{"compound": "tetragonal zircon BiVO4", "space_group": "I41/amd", "observed": "volume = 14.63 Å³/atom (diffraction)", "method": "LDA", "volume [Å³/atom]": 13.7}
{"compound": "orthorhombic B2RhRu2Sc", "space_group": "Cmmm", "method": "r²SCAN", "volume [Å³/atom]": 12.5}
{"compound": "trigonal Mn2O6Pb", "space_group": "P-31m", "method": "HSE12s", "remark": "not the ground state", "volume [Å³/atom]": 10.3}
{"compound": "tetragonal AgMgSr2", "space_group": "P4/mmm", "method": "SG4", "volume [Å³/atom]": 32.1}
{"compound": "zircon lutetium orthovanadate", "system": "at 6 gigapascals", "observed": "LuVO4 (I41/amd) at ambient pressure: volume = 12.80 Å³/atom (298 K, diffraction)", "method": "r2SCAN+SOC", "volume [Å³/atom]": 12.3}
{"compound": "Zr2Nb2Zn", "space_group": "I4/mmm", "method": "SCAN", "volume [Å³/atom]": 19.0}
{"compound": "hexagonal B8Lu3Sc", "space_group": "P6/mmm", "method": "GGA-PBEsol", "volume [Å³/atom]": 10.6}
{"compound": "tetragonal Hf2Pd", "space_group": "I4/mcm", "observed": "Hf2Pd (I4/mmm): volume = 19.48 Å³/atom (diffraction)", "method": "r²SCAN", "volume [Å³/atom]": 19.5}
{"compound": "tetragonal FeNiPt2", "space_group": "P4/mmm", "system": "[001] axis strained uniaxially by -0.75%", "method": "r²SCAN", "volume [Å³/atom]": 13.5}
{"compound": "Ti3Mo2Pt", "space_group": "P4/mmm", "method": "HSE", "volume [Å³/atom]": 15.5}
{"compound": "monoclinic Mg4N6NbTa", "space_group": "C2", "method": "optB88-vdW", "volume [Å³/atom]": 10.6}
{"compound": "coesite (SiO2)", "space_group": "C2/c", "system": "+1.2% biaxial strain in the (100) plane", "observed": "unstrained SiO2 (C2/c): volume = 11.39 Å³/atom (diffraction)", "method": "r²SCAN", "volume [Å³/atom]": 11.7}
{"compound": "orthorhombic Ge2IrRu", "space_group": "Pmc2_1", "method": "GGA-PBEsol", "volume [Å³/atom]": 14.7}
{"compound": "orthorhombic AsB4PSb2", "space_group": "Pmm2", "system": "at 6 gigapascals", "method": "LDA", "volume [Å³/atom]": 14.1}
{"compound": "monoclinic CsF4O2OsRb", "space_group": "Cm", "system": "+1.5% (001) biaxial strain", "method": "SevenNet-l3i5 (machine-learned potential)", "volume [Å³/atom]": 19.2}
{"compound": "body-centered cubic tantalum", "system": "[111] axis strained uniaxially by +2.4%", "observed": "unstrained Ta (Im-3m): volume = 18.01 Å³/atom (diffraction)", "method": "GGA-PBEsol", "volume [Å³/atom]": 17.8}
{"compound": "Sn4SiGe5", "space_group": "Imm2", "method": "GFN1-xTB (tight binding)", "volume [Å³/atom]": 27.1}
{"compound": "orthorhombic MgO4Zn3", "space_group": "Amm2", "method": "GGA-PBEsol", "volume [Å³/atom]": 12.3}
{"compound": "tetragonal AgBaIn6", "space_group": "P4/mmm", "method": "PET-OMat-S (machine-learned potential)", "volume [Å³/atom]": 28.9}
{"compound": "rhombohedral BiCsF6Tl2", "space_group": "R3", "method": "LDA", "volume [Å³/atom]": 20.7}
{"compound": "triclinic PS2SeTeTl", "space_group": "P1", "method": "SCAN+rVV10", "volume [Å³/atom]": 28.3}
{"compound": "antifluorite dimagnesium carbide", "system": "+1.5% (110) biaxial strain", "method": "r2SCAN+D4", "volume [Å³/atom]": 13.5}
{"compound": "tetragonal As4BGa3", "space_group": "P-4m2", "method": "PET-MAD-S 1.6+D3(BJ) (machine-learned potential)", "volume [Å³/atom]": 20.0}
{"compound": "InSbS4", "space_group": "P2/m", "system": "-1% uniaxial strain along [010]", "method": "r2SCAN+D3(BJ)", "volume [Å³/atom]": 22.8}